HO (P41212): calculated and measured properties

### Lattice constant c
| source | value | notes |
|---|---|---|
| r2SCAN+D3(BJ) | 11.08 Å | calculated |
| lab | 8 Å | tetragonal, below -0.9 C |

### Cohesive energy
| source | value | notes |
|---|---|---|
| r2SCAN+rVV10 | 3.15 eV/atom | calculated |
| lab | 2.9044 eV per atom | tetragonal, 0 K |

### Lattice constant a
| source | value | notes |
|---|---|---|
| r2SCAN+D3(BJ) | 3.233 Å | calculated |
| lab | 4.016 Å | single crystal, 110 K, X-ray diffraction |
| lab | 4.03 Å | tetragonal |
| lab | 4.06 Å | tetragonal, below -0.9 C |
| lab | 4.004 Å | single crystal, 110 K, neutron diffraction |

### Density
| source | value | notes |
|---|---|---|
| r2SCAN+D3(BJ) | 1.951 g/cm³ | calculated |
| HSE06 | 1.6 g/cm³ | calculated |
| r2SCAN+rVV10 | 1.94 g/cm³ | calculated |
| r2SCAN+D4 | 1.9 g/cm³ | calculated |
| lab | 1.6434 g/cm³ | solid, 268.7 K |
| lab | 1.71 g/cm³ | solid, solid, given as specific gravity |
| lab | 1.6436 g/cm³ | solid, 267 K |

### Volume
| source | value | notes |
|---|---|---|
| SevenNet-l3i5+D3(BJ) (machine-learned potential) | 7.68 Å³/atom | calculated |
| LDA | 6.305 Å³/atom | calculated |
| HSE06 | 8.81 Å³/atom | calculated |
| rev-vdW-DF2 | 7.506 Å³/atom | calculated |
| r2SCAN+D4 | 7.44 Å³/atom | calculated |
| r2SCAN+rVV10 | 7.27 Å³/atom | calculated |
| r2SCAN+D3(BJ) | 7.236 Å³/atom | calculated |
| lab | 8.24 Å³/atom | diffraction |

### Bulk modulus
| source | value | notes |
|---|---|---|
| r2SCAN+D3(BJ) | 27.15 GPa | calculated |
| SevenNet-l3i5+D3(BJ) (machine-learned potential) | 17.02 GPa | calculated |
| LDA | 46.58 GPa | calculated |
| rev-vdW-DF2 | 23.38 GPa | calculated |
| lab | 13.6 GPa | solid |